DFT results

Within rSCAN, hexagonal indium nitride is found to have a C44 of 54.92 GPa, an isotropic Poisson ratio (VRH) of 0.316, an empirical Vickers hardness estimate of 9.073 GPa, a polycrystalline longitudinal elastic wave velocity vl of 5.703 km/s, an aggregate shear-wave velocity VS of 2.959 km/s and a Debye temperature derived from elastic moduli of 394.7 K. Experiment gives it a Vickers hardness of 11.2 GPa and a Debye temperature of 660 K (298 K). Experiment gives InN (P63mc) a C44 of 55 GPa (film, grazing-incidence inelastic x-ray scattering).